First-principles data

[DFT-LDA] ScGe₂SbTe₅ (P3m1, #156): volume = 28 Å³/atom
[rev-vdW-DF2] monoclinic MnSb₂S₄, +0.75% biaxial strain in the (001) plane: volume = 23 Å³/atom; vs experiment: unstrained MnSb2S4 (Pnma): volume = 22.45 Å³/atom (diffraction)
[GGA-PBEsol] ordered Cd₀.₇₅Zn₀.₂₅Se (Cm, #8), -2% biaxial strain in the (010) plane: volume = 26 Å³/atom
[GGA-PBEsol] Sn₈AuSb (C222, #21), +0.75% biaxial strain in the (010) plane: volume = 27 Å³/atom
[MACE-MPA-0 (machine-learned potential)] AlGa₂In₃As₆ (Cm, #8): volume = 27 Å³/atom
[rigid-ion Morse (force field)] MgGeO₃ (magnesium metagermanate) (C2/m, #12), -1% biaxial strain in the (001) plane: volume = 11 Å³/atom; vs experiment: unstrained MgGeO3 (C2/c): volume = 10.88 Å³/atom (293 K, diffraction)
[GGA-PBEsol] Ni₁₂PtFeMn₂ (Pmmm, #47), +1% biaxial strain in the (010) plane: volume = 11 Å³/atom
[GGA-PBEsol] RuMo (P6̄m2, #187), -1.2% biaxial strain in the (0001) plane: volume = 14 Å³/atom
[GGA-PBEsol] HfScC₂ (R3̄m, #166): volume = 12 Å³/atom
[r2SCAN meta-GGA] rock-salt yttrium monoselenide (Fm3̄m, #225), at 1 GPa: volume = 24 Å³/atom; vs experiment: YSe (Fm-3m) at ambient pressure: volume = 23.19 Å³/atom (diffraction)
[GGA-PBE] ordered Hf₀.₂Zr₀.₈Se₂ (R3̄m, #166): volume = 24 Å³/atom
[GGA-PBE] NiLaSrO₄ (Cmcm, #63): volume = 13 Å³/atom